Computed values

C10H20N2O3 [P1] by r²SCAN+rVV10 -> electron effective mass mn* (density of states) 6.4 m_e, effective density of states in the conduction band at 300 K 4e+20 per cm³, ΔE to next CB 0.04 eV, DOS effective mass m*_DOS (holes) 16 m_e, valence-band effective DOS at 300 K 1.6e+21 per cm³, energy separation between the two highest valence bands 0.02 eV
monoclinic Mg6ZnIn5 [P2/m, monoclinic] by DFT-r2SCAN -> elastic tensor component C46 -5.8 GPa
Sr2CrSnO6 [P4/mmm] by r²SCAN+U shifted to the HSE06 gap -> computed absorption onset energy minus bandgap 0.17 eV, absorption threshold for vertical transitions at α = 10 μm⁻¹ 3.50 eV, linear absorption coefficient (direct transitions, 589 nm) 0.00 per μm, ideal PCE at 0.5 μm absorber thickness (direct transitions only) 8.2 %
monoclinic Cu2ZnB2O6 [P2_1/c, monoclinic] by DFT-r2SCAN -> hull distance 56 meV/atom, cohesive energy 5.25 eV atom⁻¹, mass density 4.61 g/cm^3
trigonal Ba3CaRu2O9 [P-3m1, trigonal] by DFT-r2SCAN -> TN 220 K, TMF 408 K, Curie-Weiss temperature θCW -570 K, magnon energy bandwidth 71 meV, maximum spin wave speed c_max 33 km s⁻¹, lowest magnon propagation speed 25 km s⁻¹
hexagonal molybdenum dinitride [P6_3/mmc, hexagonal] by DFT-r2SCAN -> shear elastic modulus 217 GPa, modulus of elasticity 539 GPa, Poisson ratio (ν) 0.24, mass density 7.27 g/cm^3, B 337 GPa, A^U 0.37; vs experiment: MoN2 (3-layer polytype, R3m): bulk modulus 77 GPa (powder, 300 K, synchrotron XRD in diamond-anvil cell)
rhombohedral VBSe3 [R-3, rhombohedral] by r²SCAN+rVV10 -> principal EFG component Vzz at the V site 1.61 ×10²¹ V/m², EFG asymmetry parameter η at the V site 0.00, magnitude of the V quadrupole coupling constant 2.02 MHz, highest V NQR frequency 0.433 MHz, principal EFG component Vzz at the B site -1.21 ×10²¹ V/m², EFG asymmetry parameter η at the B site 0.00
monoclinic V2Cr2C3 [C2/m, monoclinic] by DFT-r2SCAN -> magnitude of the Cr quadrupole coupling constant 10.8 MHz, highest Cr NQR frequency 5.38 MHz
Rh3Zn3Ga [Cmmm] by DFT-r2SCAN -> mean atomic volume 14.6 Å^3/atom
SrPt2In5 [Immm] by DFT-r2SCAN -> bulk modulus K 73 GPa
monoclinic PtTe4Cl [C2/m, monoclinic] by r²SCAN+rVV10 -> average QTAIM atomic volume of Pt 21.1 Å³, average QTAIM atomic volume of Te 30.6 Å³, average QTAIM atomic volume of Cl 29.3 Å³
trigonal KCaTbBr6 [P-31c, trigonal] by r²SCAN+rVV10 -> average QTAIM atomic volume of K 22.2 Å³, average QTAIM atomic volume of Ca 13.7 Å³, average QTAIM atomic volume of Tb 16.4 Å³, average QTAIM atomic volume of Br 43.2 Å³
LaYAl4 [F-43m] by DFT-r2SCAN -> average QTAIM atomic volume of La 23.4 Å³, average QTAIM atomic volume of Y 17.5 Å³, average QTAIM atomic volume of Al 21.8 Å³
Sc3PtIn3Sn2 [P-62m] by DFT-r2SCAN -> volume-specific absorption cross-section σ_abs/V of a small sphere in H₂O (400–700 nm) 10 μm²/μm³, volume-specific absorption cross-section σ_abs/V of a small sphere in H₂O (700–1350 nm) 3.8 μm²/μm³
tetragonal BaY4Ag5 [P4/mmm, tetragonal] by DFT-r2SCAN -> reflectivity (450 nm) 39 %, reflectivity (550 nm) 34 %, reflectivity (633 nm) 41 %, reflectivity (650 nm) 43 %
tetragonal CaTaPd6 [P4/mmm, tetragonal] by DFT-r2SCAN -> bulk modulus K 149 GPa